First-principles data

Sn2HgSeTe2 (space group P-3m1, no. 164), -1.5% biaxial strain in the (0001) plane by PBE -> atomic volume 30 Å3/atom
CdSnS2 (space group P4mm, no. 99), at 1 GPa by LDA -> theoretical E_g 0.0 eV
RuPt2NiSi4 (space group Pm) by MACE-MPA-0 (machine-learned potential) -> atomic volume 14 Å3/atom
tungsten digermanide (WGe2) (space group I4/mmm, no. 139), -0.5% biaxial strain in the (100) plane by PBE -> frequency of the lowest Γ-point optical mode (negative values denote imaginary frequencies) 164.0 1/cm
boron nitride (BN) (space group P-6m2, no. 187), +2% biaxial strain in the (0001) plane, other dimensions held by HSE06 -> theoretical E_g 5.6 eV; vs measured: unstrained BN (P-6m2): optical gap = 6.04 eV (deep-UV cryogenic micro-photoluminescence of the exciton)
titanium monosilicide (TiSi) (space group Cmmm, no. 65), -1% biaxial strain in the (010) plane by MACE-MPA-0 (machine-learned potential) -> elastic strain energy 1.789 meV/atom, average in-plane normal stress (+ tensile, − compressive) -2.161 GPa
Ga4P2AsSb (space group R3m, no. 160) by GFN1-xTB (tight binding) -> frequency of the lowest Γ-point optical mode (negative values denote imaginary frequencies) 29.83 1/cm
TiNbGeSi3 (space group C2, no. 5), +0.5% uniaxial strain along [100] by PBEsol -> D(E_F) 0.252 states/eV per atom, elastic strain energy 0.352 meV/atom, uniaxial stress (+ tensile, − compressive) 1.627 GPa
RbBaNiO3 (space group Cmce, no. 64) by PBE+U -> largest on-site spin moment 1.970 Bohr magnetons
AuAg2Cu2In7 (space group P2), -3% biaxial strain in the (001) plane by WC -> DOS within ~0.4 eV of E_F 0.348 states/eV per atom
Ga3AlB2N6 (space group Cm) by LDA (remark: doubtful: it includes the strain energy of another functional's geometry) -> formation enthalpy -0.7 eV per atom
Sr2HfMnO6 (space group P4/mmm, no. 123), +2.4% biaxial strain in the (001) plane, other dimensions held by PET-OMat-S (machine-learned potential) (remark: not the ground state) -> elastic strain energy 15.60 meV/atom, average in-plane normal stress (+ tensile, − compressive) 7.493 GPa
ScInGa2O6 (space group P3m1) by PBEsol -> K_0 179 GPa
ordered AlP0.75As0.25 (space group Cm, no. 8), +2.4% biaxial strain in the (001) plane by PBE -> a 13.35 angstrom, unit cell dimension b 4.026 angstrom, c lattice constant 6.711 angstrom, ρ 2.589 g cm⁻³, average nearest-neighbor distance 2.412 angstrom, minimum first-shell coordination distance d_min of P 2.387 angstrom
Zr3Ge3N8 (space group R3, no. 146) by PBEsol (remark: doubtful) -> hole conductivity effective mass (directional harmonic mean) 1.874 m0
Rb2NaBiCl6 (space group P4/mmm, no. 123), +1% biaxial strain in the (001) plane by LDA -> atomic volume 31 Å3/atom
Nb2CSn MAX phase by PBEsol (remark: without LO-TO splitting) -> maximum zone-center phonon frequency (no LO-TO splitting) 650 1/cm
anti-CdI2-type dititanium oxide, -1.5% biaxial strain in the (0001) plane by PBE -> DOS within ~0.2 eV of E_F 0.368 states/eV per atom, elastic strain energy 6.187 meV/atom, average in-plane normal stress (+ tensile, − compressive) -5.322 GPa
W2IrPt (space group Pmm2, no. 25), +3% uniaxial strain along [010] by TPSS -> theoretical E_g 0.0 eV
ordered Mg0.5Zn0.5O (space group Cmmm, no. 65), +1.6% biaxial strain in the (001) plane by r²SCAN -> theoretical E_g 2.5 eV; vs measured: Mg0.5Zn0.5O (alloy): band gap = 4.5 eV (film, metastable solid solution)
bismuth sulfide (Bi2S3) (space group R-3m, no. 166), +1.5% biaxial strain in the (0001) plane by r²SCAN+D4 -> elastic strain energy 3.609 meV/atom, average in-plane normal stress (+ tensile, − compressive) 1.499 GPa
TiTaAl6 (space group P4/mmm, no. 123), +1% biaxial strain in the (001) plane by PET-MAD-S 1.6 (machine-learned potential) -> elastic strain energy 2.656 meV/atom, average in-plane normal stress (+ tensile, − compressive) 2.662 GPa
TiNbCu3 (space group I4mm, no. 107) by PBEsol -> theoretical E_g 0.0 eV
Ge3CO8 (space group C2, no. 5) by PBEsol -> ρ 4.034 g cm⁻³, average nearest-neighbor distance 1.605 angstrom, a 6.548 angstrom, unit cell dimension b 6.530 angstrom, c lattice constant 6.891 angstrom, interaxial angle β in the conventional cell 90.68 °
InGaPAs (space group P3m1, no. 156), +0.5% biaxial strain in the (11-20) plane by PBE0@PBE -> theoretical E_g 1.7 eV
ordered Sn0.125Si0.875 (space group I-42m, no. 121) by LDA -> elastic constant C33 138.5 GPa, elastic constant C44 66.59 GPa, Poisson's ratio (Hill) 0.234, calculated Vickers hardness (empirical relation) 8.285 GPa, aggregate compressional wave velocity V_P 7.190 km/s, transverse sound velocity v_t of the polycrystalline aggregate 4.239 km/s
zirconium silicon selenide (ZrSiSe) (space group P4/nmm, no. 129) by PBE+D3(BJ) (remark: doubtful) -> elastic constant C44 87.75 GPa, Poisson's ratio (Hill) 0.211, aggregate compressional wave velocity V_P 6.198 km/s, transverse sound velocity v_t of the polycrystalline aggregate 3.753 km/s, Debye temperature from elastic constants 471.5 K
AgSbOS (space group P3m1, no. 156) by MACE-MPA-0 (machine-learned potential) (remark: doubtful: it relaxed to a cell whose proportions differ from the given one's by over 8%; without LO-TO splitting) -> maximum zone-center phonon frequency (no LO-TO splitting) 290 1/cm
V2NP (space group R-3m, no. 166) by PBE -> ρ 5.424 g cm⁻³, average nearest-neighbor distance 2.148 angstrom, a 3.020 angstrom, c lattice constant 17.08 angstrom, average nearest-neighbor distance at the 3-coordinate V site 2.023 angstrom
Ga3Al3N3As2P (space group P31m, no. 157), -2.4% biaxial strain in the (0001) plane by PBEsol -> a 5.991 angstrom, c lattice constant 6.000 angstrom, ρ 4.567 g cm⁻³, average nearest-neighbor distance 2.037 angstrom, minimum first-shell coordination distance d_min of As 2.331 angstrom, d_max from As to its first coordination shell 2.427 angstrom
Si2GeO6 (space group C222), -1.6% biaxial strain in the (001) plane by PBE -> electron band mass 0.54 m0
rock-salt CsCl (space group Fm-3m) by r²SCAN -> melting point 791.1 K; vs measured: melting point = 918 K (NaCl type)